Calculated properties

CuLaRbO3 in Imm2 (at 6 GPa) was studied in MACE-MPA-0 (machine-learned potential), where its volume equals 15 Å³/atom.
Within PBEsol, RbCsTeI6 in F-43m (+4.5% uniaxial strain along [001]) is found to have a volume of 44 Å³/atom.
Within PBE, NiFeP in Pm (+1% biaxial strain in the (010) plane) is found to have a volume of 11 Å³/atom.
TiVO4 in P-421m (+2% uniaxial strain along [110]) was studied in PET-OMat-S (machine-learned potential), where its volume equals 11 Å³/atom.
SnOS in P213 was studied in MACE-MPA-0 (machine-learned potential), where its volume equals 16 Å³/atom.
Within MACE-MPA-0 (machine-learned potential), δ-Al3Pd2 is found to have a volume of 16 Å³/atom.
TaSbS5 in Pm was studied in PBEsol (remark: doubtful: it relaxed to a cell whose proportions differ from the given one's by over 8%), where its volume equals 30 Å³/atom.
AlAgCo in I4mm (-0.8% uniaxial strain along [001]) was studied in rev-vdW-DF2, where its volume equals 14 Å³/atom.
Within PET-OMat-S (machine-learned potential), Cu10ScSr in P6/mmm is found to have a volume of 15 Å³/atom.
Within PBE, InScY2N4 in C2/m (+2% biaxial strain in the (100) plane) is found to have a volume of 14 Å³/atom.
SnHfSr2Se6 in P4/mmm (at 2.5 GPa) was studied in PET-MAD-S 1.6 (machine-learned potential), where its volume equals 27 Å³/atom.
Y2Mo2O7 in Fd-3m was studied in PET-OMat-S (machine-learned potential), where its volume equals 13 Å³/atom. In experiments on it, the volume is 12.17 Å³/atom (diffraction).